{"compound": "HfZr", "space_group": "P-6m2", "system": "+1% biaxial strain in the (0001) plane", "method": "r²SCAN", "remark": "without LO-TO splitting", "top zone-centre optical mode [cm⁻¹]": 123}
{"compound": "YSc2SiC", "space_group": "No. 123", "method": "HSE", "mean atomic volume [Å3/atom]": 19}
{"compound": "W2MnPtNi2", "space_group": "No. 99", "system": "-0.8% (100) biaxial strain", "method": "PBEsol+DMFT", "calculated electronic band gap [eV]": 0.0}
{"compound": "RuAgF6", "space_group": "No. 163", "system": "under 10 GPa pressure", "method": "HSE", "volume change [%]": -29.87}
{"compound": "ordered GaTe0.5Se0.5", "space_group": "No. 46", "system": "-1.5% (001) biaxial strain", "method": "GW (G₀W₀@HSE06)", "calculated Eg (direct) [eV]": 0.652, "experiment": "GaTe0.5Se0.5 (alloy, monoclinic, C2/m): band gap = 1.8 eV (nanostructure, photoluminescence)"}
{"compound": "In5Ga2P6As", "space_group": "No. 160", "method": "GGA-PBEsol", "E_f [eV/atom]": -0.2}
{"compound": "Sr3N2", "space_group": "R-3c", "method": "GGA-PBEsol", "GH [GPa]": 26.42, "Hill-averaged Young's modulus [GPa]": 68.87, "elastic modulus C11 [GPa]": 101.7, "elastic modulus C12 [GPa]": 50.69, "elastic modulus C13 [GPa]": 34.24}
{"compound": "HfS2Br2", "space_group": "C2/m", "method": "r2SCAN+D3(BJ)", "mean atomic volume [Å3/atom]": 26}
{"compound": "Ni2Pd8Ga", "space_group": "C2/m", "method": "PBEsol+DMFT", "calculated electronic band gap [eV]": 0.0}
{"compound": "Hf2ZnO", "space_group": "Cmcm", "method": "SevenNet-l3i5 (machine-learned potential)", "remark": "doubtful: it relaxed to a cell whose proportions differ from the given one's by over 8%; without LO-TO splitting", "top zone-centre optical mode [cm⁻¹]": 487}
{"compound": "VFe2S4", "space_group": "No. 8", "method": "BEEF-vdW", "remark": "doubtful: it includes the strain energy of another functional's geometry", "E_f [eV/atom]": -0.6}
{"compound": "CdAl4P4Se", "space_group": "No. 160", "method": "PBE0-1/3", "calculated electronic band gap [eV]": 3.5}
{"compound": "Ca2AlGaSn2H2", "space_group": "P3m1", "method": "HSE", "calculated Eg (direct) [eV]": 1.501}
{"compound": "PbSn4HgSe6", "space_group": "P2/m", "method": "GGA-PBEsol", "mean atomic volume [Å3/atom]": 26}
{"compound": "Sr2FeTaO6", "space_group": "No. 123", "method": "r²SCAN", "E_f [eV/atom]": -2.9}
{"compound": "WHf3S4Se4", "space_group": "No. 160", "method": "r²SCAN", "E_f [eV/atom]": -1.3}
{"compound": "NiCo3Al4", "space_group": "No. 123", "method": "vdW-DF3-opt1", "DOS near EF (about ±0.2 eV) [states/eV per atom]": 0.538}
{"compound": "Fe5Co6Pb", "space_group": "No. 71", "system": "at the lattice parameters of Fe5Co6Ga", "method": "r²SCAN", "net spin moment [Bohr magnetons per atom]": 2.1}
{"compound": "germanium dihydride (GeH2)", "space_group": "No. 62", "method": "GGA-PBEsol", "DOS near EF (about ±0.4 eV) [states/eV per atom]": 0.063}
{"compound": "Ba6ZnAu", "space_group": "No. 139", "method": "r2SCAN+rVV10", "E_f [eV/atom]": -0.2}
{"compound": "LaPt4Si", "space_group": "No. 65", "system": "at the lattice parameters of LaNi4Si", "method": "LDA", "DOS near EF (about ±0.2 eV) [states/eV per atom]": 0.414}
{"compound": "Nb2WAl12", "space_group": "Cm", "method": "r²SCAN", "average nearest-neighbor distance at the 10-coordinate W site [Å]": 2.703}
{"compound": "Hf2TaS5Te", "space_group": "No. 156", "system": "-0.8% (0001) biaxial strain", "method": "rVV10", "DOS near EF (about ±0.2 eV) [states/eV per atom]": 0.382, "ΔE vs. the undeformed cell [meV atom⁻¹]": 1.385, "mean in-plane stress (negative in compression) [GPa]": -1.234}
{"compound": "ZrRhAs", "space_group": "No. 129", "method": "GGA-PBEsol", "lowest zone-centre optic mode frequency (negative when imaginary) [cm⁻¹]": -50.52}
{"compound": "ordered Rb1.5K0.5CuAs", "space_group": "No. 6", "system": "at the lattice parameters of Rb3KCu2P2", "method": "BEEF-vdW", "remark": "doubtful", "hole eff. mass (directional harmonic avg.) [m0]": 2.023}
{"compound": "YCoOsGe2", "space_group": "No. 119", "method": "HSE", "DOS near EF (about ±0.2 eV) [states/eV per atom]": 0.312}
{"compound": "Ir2Te", "space_group": "No. 194", "method": "HSE", "bulk modulus B0 [GPa]": 209}
{"compound": "NbSe2", "space_group": "Pa-3", "method": "MACE-MPA-0 (machine-learned potential)", "remark": "doubtful: it includes the strain energy of another functional's geometry", "E − E_1T [meV atom⁻¹]": 411.7}
{"compound": "wurtzite aluminum monophosphide", "system": "-2.25% (0001) biaxial strain", "method": "GGA-PBEsol", "lowest zone-centre optic mode frequency (negative when imaginary) [cm⁻¹]": 95.38, "mean electronic dielectric constant ε∞": 8.445, "isotropically averaged refractive index n(λ → ∞)": 2.906, "signed birefringence (nε − nω)": 0.092, "experiment": "unstrained AlP (F-43m): electronic permittivity = 7.5 (300 K); unstrained AlP (zincblende, F-43m): refractive index = 3 (at 500 nm)"}
{"compound": "LaGa2", "space_group": "No. 191", "system": "-2% strain applied along the [1-100] axis", "method": "GGA-PBEsol", "calculated electronic band gap [eV]": 0.0, "experiment": "unstrained LaGa2 (P6/mmm): band gap = 0 eV (a metal, no gap)"}
{"compound": "CsRbHgTe", "space_group": "P4222", "method": "r²SCAN", "hole eff. mass (directional harmonic avg.) [m0]": 0.868, "energy relative to the F-43m ordering [meV atom⁻¹]": -5.057}
{"compound": "Y10CdAg", "space_group": "No. 65", "method": "GGA-PBEsol", "mean atomic volume [Å3/atom]": 29}